Calculated properties

potassium trifluorostannate(II) in Pm-3m; PET-OMat-S (machine-learned potential); B0: 43 GPa
calcium bromide, sheet, same cell size and shape as PbBr₂; PBE; calculated smallest valence-to-conduction band gap at the same k-point: 4.999 eV
In₄TeSe₂S in P3m1; r2SCAN+D3(BJ); calculated smallest valence-to-conduction band gap at the same k-point: 0.587 eV
Al4P3As in R3m, +0.5% uniaxial strain along [11-20]; PBEsol; lattice parameter c: 76.45 Å; theoretical density: 2.712 g/cm³; average nearest-neighbour interatomic distance: 2.378 Å; shortest Al–neighbor distance in the first coordination shell: 2.369 Å; maximum first-shell bond length around aluminum: 2.454 Å; average transverse strain: -0.132 %
MoWTe4, sheet; optB88-vdW; wavenumber of the lowest-lying optical phonon at the Brillouin zone centre (negative if imaginary): 72.22 cm⁻¹
RuCuAl₂ in Cmme, +1.2% uniaxial strain parallel to [100]; r2SCAN; length of lattice vector a: 5.130 Å; lattice parameter b: 8.113 Å; lattice parameter c: 5.102 Å; theoretical density: 6.837 g/cm³; average nearest-neighbour interatomic distance: 2.545 Å; shortest Cu–neighbor distance in the first coordination shell: 2.551 Å
Bi₂Te₂Se, sheet, ε_biax = +0.8% in plane; LDA; E_vac − E_CBM: 4.87 eV
ordered Hf₀.₅Zr₀.₅O₂ in I4₁/a, under biaxial strain of +1.5% in the (001) plane; PBEsol (remark: without LO-TO splitting); ω_max(Γ): 675 cm⁻¹
Li₁₃Sn₅ in P-3m1, under an applied pressure of 6 GPa; r2SCAN; cell volume per atom: 15.6 Å3/atom; vs experimental value: Li13Sn5 (P-3m1) at ambient pressure: volume = 18.20 Å³/atom (diffraction)
CaMgCo₂Al₈ in Cmmm, under biaxial strain of -1% in the (001) plane; PBE; maximum first-shell bond length around cobalt: 2.543 Å; perpendicular strain ε⊥ along the (001) normal: 0.935 %
IrSbS in Pmn21; PET-MAD-S 1.6+D3(BJ) (machine-learned potential); enthalpy of formation: -0.62 eV atom⁻¹
InAlO3 in R3m, on the lattice of GaAlO3; GW (G₀W₀@PBE); calculated band gap: 1.79 eV
CsSnCl3 in Pm-3m, on the lattice of CsGeCl3; MS2; B0: 50 GPa
Mn₆ZnGe in P4/mmm, same cell size and shape as Mn₆SnGe; PBE; average nearest-neighbour interatomic distance: 2.620 Å; average of the 12 shortest interatomic distances from the Zn site: 2.670 Å
Mg₃Eu₂Sb₄ in Cmce; PBE+U; length of lattice vector a: 6.702 Å; lattice parameter b: 16.89 Å; lattice parameter c: 8.790 Å
TiGeSi in Fdd2, +1% uniaxial strain parallel to [010]; PBEsol; DOS near EF (about ±0.2 eV): 0.373 states/eV per atom; strain energy: 1.712 meV per atom; applied uniaxial stress (σ > 0 for tension): 3.549 GPa
magnesium orthogermanate in Fd-3m; PET-OMAD-S (machine-learned potential); cell volume per atom: 10.1 Å3/atom; vs experimental value: volume = 10.01 Å³/atom (diffraction)
GdAu₃Al₇ in R-3c; PBE; enthalpy of formation: -0.53 eV atom⁻¹
ScIn₂YN₄ in P3m1, under biaxial strain of -3% in the (11-20) plane; r2SCAN; cell volume per atom: 15.4 Å3/atom
Eu₂Zn₅Pb in Cmcm; PBE+U; length of lattice vector a: 4.654 Å; lattice parameter b: 17.00 Å; lattice parameter c: 9.345 Å
titanium dioxide(B) in C2/m; PBE; electron effective mass: 2.01 m0; vs experimental value: TiO2 (anatase, I41/amd): electron mass = 1 m_e (smallest effective mass, slightly oxygen-deficient)
ErAgOS in I-4m2; r2SCAN (remark: doubtful: it includes the strain energy of another functional's geometry); enthalpy of formation: -1.67 eV atom⁻¹
Al₄P₃Bi in Amm2; WC (remark: doubtful: it includes the strain energy of another functional's geometry); enthalpy of formation: -0.33 eV atom⁻¹
S in P3121; PBE; calculated smallest valence-to-conduction band gap at the same k-point: 2.613 eV